The (11-21) surface of Hf6N [P-31m] was studied in r2SCAN, where its specific surface energy equals 2.15 J m-2.
Within r2SCAN, GdCu₆O₈Cl [Fm3̄m] is found to have a mass density of 5.96 g/cm^3, an energy above the convex hull of competing phases of -10 meV per atom, an atomization energy per atom of 4.46 eV per atom and a total density of states (TDOS) at EF of 0.11 per eV per atom.
Within r2SCAN, orthorhombic GdTiO₃ is found to have a net magnetization of 1.20 μ_B/atom. Experiment gives it a saturation moment per atom of 1.216 μB (single crystal, 5 K, vibrating-sample magnetometry at 9 T).
Within r2SCAN+rVV10, a (202̄5) slab of Li₃Sn₄Se₈ [R3̄m] is found to have a specific surface energy of 0.43 J m-2.
Within r2SCAN, Ni₃Cu₁₃ [Amm2] is found to have a ratio of the two largest principal plasma energies (smaller/larger) of 0.95, a planar-surface αs of 28 %, a T_vis (daylight, 200 nm thick film) of 0.00 %, a localised surface plasmon Q factor (−ε1/ε2) for 555 nm light of 0.76, a reflectivity at 555 nm of 66 % and a reflectance contrast between polarisations at 555 nm of 3 points.
Within r2SCAN, BiPdS [P2₁3] is found to have an average interband ε2 from 800 to 2500 nm of 29.0, a spectrally averaged (700–1350 nm) volume-normalised absorption of a small nanosphere in water of 5.4 μm² per μm³ and a spectrally averaged (400–700 nm) volume-normalised absorption of a small nanosphere in water of 13.7 μm² per μm³.
SrAg₆Sn₂ [P4/mmm] was studied in r2SCAN, where its V/N equals 22.1 A^3/atom.
Within HSE06, Ca₃Al₂N₄ [C2/c] is found to have a calculated energy gap of 3.76 eV.
Within r2SCAN+D4, tungsten sulfoselenide (WSeS) [P3̄m1] is found to have a lattice thermal conductivity κa at room temperature from r2SCAN BTE calculations of 81.66 W/m·K, a lattice thermal conductivity along the b axis at room temperature (BTE, r2SCAN) of 81.66 W/m·K, a c-axis κ_lat at room temperature from first-principles Boltzmann transport (r²SCAN) of 1.86 W/m·K, a Γ_4ph/Γ_total of heat-carrying phonons at room temperature (r2SCAN, BTE) of 2.0 %, a phonon MFP at 50% of cumulative κL at room temperature from the Boltzmann transport equation with r2SCAN of 199.5 nm and a Tr(κL)/3 of the isotopically pure material at room temperature (BTE, r2SCAN functional) of 59.42 W/m·K.
zircon-type TmCrO₄ (element: Cr) was studied in PBEsol+U+V (U and V by linear response) (remark: 4f levels left out), where its PBEsol+U+V band gap equals 1.67 eV.
Within r2SCAN, Hf2Zr2AuC3 [P63/mmc] is found to have a shear modulus of 92 GPa and a modulus of elasticity of 239 GPa.
Sc2ZrN3 [Immm] was studied in PBEsol, where its electrical resistivity of a square nanowire 8 nm wide at room temperature equals 21.0 uOhm cm.